DFT results

WC gives PtAgCuTa (Pmmm) (remark: doubtful) a D(E) averaged from about 0.2 eV below to about 0.2 eV above E$_{F}$ of 0.687 states/eV per atom and an average electron speed at the Fermi level of 3.694 10⁵ m/s.
GGA-PBEsol predicts that PtNi$_{3}$SiGe$_{3}$ (Pm, no. 6) has a D(E) averaged from about 0.2 eV below to about 0.2 eV above E$_{F}$ of 0.318 states/eV per atom.
r²SCAN predicts that rock-salt TiN (Fm$\bar{3}$m, no. 225) (-2% biaxial strain in the (110) plane) has a D(E) averaged from about 0.2 eV below to about 0.2 eV above E$_{F}$ of 0.381 states/eV per atom and an average electron speed at the Fermi level of 7.630 10⁵ m/s.
GGA-PBE gives Mn$_{3}$CoPdNi (P4mm, no. 99) a D(E) averaged from about 0.2 eV below to about 0.2 eV above E$_{F}$ of 0.483 states/eV per atom, a spin polarisation near the Fermi level of 10.23 % and a maximum atom-resolved spin moment of 3.731 μB.
GGA-PBE gives HfWSi (Ima2, no. 46) a D(E) averaged from about 0.2 eV below to about 0.2 eV above E$_{F}$ of 0.523 states/eV per atom.
GGA-PBEsol predicts that VPtTe$_{4}$ (P2/m, no. 10) has a D(E) averaged from about 0.2 eV below to about 0.2 eV above E$_{F}$ of 0.608 states/eV per atom, a spin polarisation near the Fermi level of 47.40 % and a maximum atom-resolved spin moment of 1.565 μB.
GGA-PBEsol predicts that MnTe (P6$_{3}$/mmc, no. 194) (+3.6% biaxial strain in the (0001) plane, other dimensions held) (remark: doubtful) has a D(E) averaged from about 0.2 eV below to about 0.2 eV above E$_{F}$ of 0.296 states/eV per atom.
AM05 gives Sr$_{2}$TiBiO$_{6}$ (Fm$\bar{3}$m, no. 225) (on the lattice of Sr2AlBiO6) a D(E) averaged from about 0.2 eV below to about 0.2 eV above E$_{F}$ of 0.175 states/eV per atom.
GGA-PBEsol gives CoPtPAs (Pmm2, no. 25) a D(E) averaged from about 0.2 eV below to about 0.2 eV above E$_{F}$ of 0.600 states/eV per atom.
revTPSS gives Cu$_{2}$CoAl (P3m1, no. 156) (on the lattice of Ir2CoAl) a D(E) averaged from about 0.2 eV below to about 0.2 eV above E$_{F}$ of 0.516 states/eV per atom, an average electron speed at the Fermi level of 4.273 10⁵ m/s and a spin polarisation near the Fermi level of -18.48 %.
GGA-PBE gives Ru$_{5}$Ni (P$\bar{6}$m2, no. 187) a D(E) averaged from about 0.2 eV below to about 0.2 eV above E$_{F}$ of 0.949 states/eV per atom.
In the lab, LaCo5 (P6/mmm) shows an ordered moment of 1.76 μB (for Co, 293 K, time-of-flight neutron powder diffraction). LDA gives CaCu5-type LaCo$_{5}$ a D(E) averaged from about 0.2 eV below to about 0.2 eV above E$_{F}$ of 1.731 states/eV per atom, a spin polarisation near the Fermi level of -68.39 % and a maximum atom-resolved spin moment of 1.399 μB.